Within r2SCAN, TiWRuAl2 [I4mm] (-1% uniaxial strain along [100]) is found to have a volume of 15 Å^3/atom. Within PBE, tetragonal zirconium chromium boride Zr2CrB2 [No. 127] (using the Nb2CrB2 cell parameters) is found to have a nearest-neighbor distance averaged over all atoms of 2.149 Å and a mean bond length between the Zr site and its 6 nearest neighbours of 2.412 Å. Within PET-OMat-S (machine-learned potential), tetragonal barium lanthanum manganese oxide Ba2La2MnO6 [No. 139] (remark: without LO-TO splitting) is found to have a highest phonon wavenumber at q = 0 (without LO–TO splitting) of 664 cm-1. Within LDA (VWN), full-Heusler Pd2MnSb (+0.8% axial strain in the [001] direction) is found to have a net magnetic moment μ of 1.1 μB per atom. As measured, unstrained Pd2MnSb (Fm-3m) has a saturation moment per atom of 1.1 μB (powder).